First-principles data

Task: estimate the r2SCAN+rVV10 result for Sr3Sc2ZrAs6 (C2/m).
Answer: volume per atom 25.0 Å³/atom

Task: estimate the r2SCAN meta-GGA result for Zr3Rh2AuAl3 (P-62m).
Answer: volume per atom 17.6 Å³/atom

Task: estimate the r2SCAN meta-GGA result for RuCu3Al4 (P4/mmm).
Answer: volume per atom 13.0 Å³/atom

Task: estimate the r2SCAN+rVV10 result for Sr3Bi4 (Cmcm).
Answer: volume per atom 35.5 Å³/atom

Task: estimate the r2SCAN+rVV10 result for SrCdGeSe4 (Ama2).
Answer: volume per atom 27.6 Å³/atom

Task: estimate the r2SCAN meta-GGA result for WMnP (Pnma).
Answer: volume per atom 12.6 Å³/atom

Q: What does r2SCAN+U give for Co2InSnO6 (R3)?
A: The volume per atom is 10.9 Å³/atom.

Q: What does r2SCAN meta-GGA give for Na2Ge2S5 (Cmcm)?
A: The volume per atom is 24.5 Å³/atom.
Experiment gives Na2Ge2S5 (Cmcm) a volume of 24.11 Å³/atom (diffraction).